Benchmark for Ta2VO6 (P42/mnm)

Lattice constant c
- calculated, DFT-PBE: 9.111 Å
- calculated, PBE+U: 9.242 Å
- measured: 9.129 Å (diffraction)
- measured: 9.159 Å (trirutile)

Lattice constant a
- calculated, DFT-PBE: 4.815 Å
- calculated, PBE+U: 4.839 Å
- measured: 4.667 Å (diffraction)
- measured: 4.758 Å (trirutile)

Volume
- calculated, DFT-PBEsol: 11.29 Å³/atom
- calculated, HSEsol: 11.31 Å³/atom
- calculated, r²SCANh: 11.51 Å³/atom
- calculated, r²SCAN+U+rVV10: 11.52 Å³/atom
- calculated, PET-OMat-S (machine-learned potential): 12.03 Å³/atom
- calculated, PBE+U: 12.02 Å³/atom
- calculated, r²SCAN+rVV10: 11.44 Å³/atom
- calculated, hybrid DFT (HSE06): 11.57 Å³/atom
- calculated, r²SCAN+U: 11.61 Å³/atom
- calculated, DFT (r2SCAN): 11.52 Å³/atom
- calculated, DFT-PBE: 11.69 Å³/atom
- calculated, PBE0: 11.58 Å³/atom
- measured: 11.05 Å³/atom (diffraction)